Simulation summary

SevenNet-l3i5 (machine-learned potential) run on K2NiF4-type Sr2CrO4 finished: volume = 13.4 Å³/atom; vs expt.: Sr2CrO4 (Pna21): volume = 14.80 Å³/atom (diffraction)
r²SCAN run on ScHfPd6 in P4/mmm finished: volume = 15.7 Å³/atom
r²SCAN run on In3Sb2 in P-3m1 finished: volume = 31.1 Å³/atom
r2SCAN+D3(BJ) run on Sb2AsS2 in C2/m finished: volume = 24.4 Å³/atom; vs expt.: volume = 24.04 Å³/atom (diffraction)
PET-OMat-S (machine-learned potential) run on RhZnBi4 in P4/mmm finished: volume = 27.6 Å³/atom
HSE run on wurtzite-stannite Ag2ZnGeS4 finished: volume = 21.8 Å³/atom
GGA-PBEsol run on La3AlO in Cmcm finished: volume = 24.7 Å³/atom
SevenNet-l3i5+D3(BJ) (machine-learned potential) run on BaCaAsF in P4/nmm finished: volume = 26.9 Å³/atom
HISS run on CsCaHF2 in P4/mmm finished: volume = 18.7 Å³/atom
r²SCAN run on Fr2Zn2Te3 in C2/m finished: volume = 39.1 Å³/atom
r2SCAN+D3(BJ) run on HgSe in Pnma finished: volume = 27.4 Å³/atom; vs expt.: HgSe (F-43m): volume = 27.98 Å³/atom (diffraction)
EAM (force field) run on TiAl3Cu in Cm finished: volume = 16.1 Å³/atom
GGA-PBEsol run on Hf3TiPd2 in P4mm finished: volume = 18.0 Å³/atom
HSE12s run on AgCu2Al2In2 in Amm2 finished: volume = 17.7 Å³/atom
GGA-PBEsol run on Sr2AlO4 in I4/mmm finished: volume = 12.6 Å³/atom
r²SCAN run on M'-LuTaO4 in P2/c finished: volume = 12.0 Å³/atom; vs expt.: volume = 11.92 Å³/atom (diffraction)
r²SCAN run on Li2BaSiSSe3 in Cm finished: volume = 24.6 Å³/atom
PET-OMat-S (machine-learned potential) run on ZrNbN in P4/nmm finished: volume = 14.6 Å³/atom
r²SCAN run on Ba2Ti2PN3 in Imma finished: volume = 18.2 Å³/atom
r²SCAN run on Zr2NiSi2 in C2/m finished: volume = 16.0 Å³/atom
r²SCAN run on WCr in P4/nmm finished: volume = 13.8 Å³/atom
LDA run on orthorhombic CuGeO3 in Pmma (remark: not the ground state; doubtful) finished: volume = 11.4 Å³/atom; vs expt.: volume = 11.98 Å³/atom (diffraction)
GGA-PBEsol run on CsKLiAlH6 in F-43m finished: volume = 13.1 Å³/atom
vdW-DF-cx run on Ba2C2Br in C2/c finished: volume = 26.5 Å³/atom